{"formula": "CuInMg2Se4", "sg": "Cm", "xc": "r²SCAN", "crystal density [g/cm³]": 4.43, "energy above the convex hull of competing phases [meV atom⁻¹]": 34, "cohesive energy of the solid [eV/atom]": 3.46}
{"formula": "CSnZr2 MAX phase(10-11)", "xc": "r²SCAN", "E_surf [J m-2]": 1.8}
{"formula": "HgSiTe4Tl2", "sg": "I-42m", "xc": "G₀W₀@r2SCAN", "minimum direct G0W0 band gap (r2SCAN starting point) [eV]": 1.30, "minimum direct gap minus fundamental gap from G0W0 on top of r2SCAN [eV]": 0.20}
{"formula": "N2PtTi3", "sg": "P6_3/mmc", "xc": "r²SCAN", "bulk modulus B0 [GPa]": 246}
{"formula": "Nowotny–Juza LiPZn", "xc": "r²SCAN", "calculated energy gap [eV]": 1.6, "lab value": "band gap = 2.04 eV (optical measurement at room temperature)"}
{"formula": "Fe5Si(10-12)", "sg": "P-3m1", "xc": "r²SCAN", "E_surf [J m-2]": 2.4}
{"formula": "Zr3Zn11", "sg": "Immm", "case": "(100) surface", "xc": "r²SCAN", "electron work function [eV]": 4.6}
{"formula": "Ca3PSb", "sg": "Pm-3m", "xc": "r2SCAN+rVV10", "total magnetic moment per atom [Bohr magnetons per atom]": 0.0}
{"formula": "Sc2IrGe2", "sg": "C2/m", "xc": "r²SCAN", "bulk modulus B0 [GPa]": 120}
{"formula": "L21 AlCo2Fe(110)", "xc": "r²SCAN", "E_surf [J m-2]": 2.5}
{"formula": "Cu2MgO3", "sg": "Pmmn", "xc": "r2SCAN+U+rVV10", "G-modulus [GPa]": 73, "Young's modulus [GPa]": 182}
{"formula": "LaMnO6SbSr", "sg": "Pc", "xc": "HSE06", "calculated min. direct gap [eV]": 3.53, "crystal density [g/cm³]": 6.28, "energy above the convex hull of competing phases [meV atom⁻¹]": -15}
{"formula": "Fe8O9", "sg": "P-1", "xc": "r2SCAN+U", "G-modulus [GPa]": 68, "Young's modulus [GPa]": 178}
{"formula": "Mn2Se3", "sg": "R-3", "case": "double counting: fixed, bands: pbesol, kelvin: 600", "xc": "PBEsol+DMFT at 600 K with a fixed double counting", "magnetic-ion PDOS normalized to the total DOS at the poorer DMFT gap edge (0 when the gap is absent or determined by a wide band) [%]": 0.00}
{"formula": "Al3ClK4O12Si3 sodalite", "xc": "r²SCAN", "calculated energy gap [eV]": 5.2}
{"formula": "Gd3Ni8Sn4(10-10)", "sg": "P6_3mc", "xc": "r²SCAN", "electron work function [eV]": 3.0}
{"formula": "Al2O5V(100)", "sg": "C2/c", "xc": "r²SCAN", "E_surf [J m-2]": 1.5}
{"formula": "Cu2TeS", "sg": "Pca21", "case": "(100) surface", "xc": "r²SCAN", "electron work function [eV]": 4.6}
{"formula": "Ca4Sb2Te", "sg": "I-42d", "xc": "HSE06", "calculated min. direct gap [eV]": 2.08, "calculated band-gap energy (incl. SOC) [eV]": 1.66}
{"formula": "Ba4Br2Si3", "sg": "P2_1/c", "xc": "r2SCAN+rVV10", "G-modulus [GPa]": 18, "Young's modulus [GPa]": 45}
{"formula": "Cr2MgSe4", "sg": "Fd-3m", "xc": "HSE06", "calculated energy gap [eV]": 1.6}
{"formula": "Ge6Rh7Sc4", "sg": "Im-3m", "xc": "r²SCAN", "crystal density [g/cm³]": 8.28, "energy above the convex hull of competing phases [meV atom⁻¹]": -62, "cohesive energy of the solid [eV/atom]": 5.54, "density of states at the Fermi energy [per eV per atom]": 0.44, "lab value": "density = 8.269 g/cm³ (U4Re7Si6 type, 293 K)"}
{"formula": "KCrV2O7", "sg": "P2/c", "xc": "HSE06", "E_form [eV/atom]": -2.4}
{"formula": "Al4HfO8", "sg": "C2/m", "xc": "r²SCAN", "G-modulus [GPa]": 94, "Young's modulus [GPa]": 240}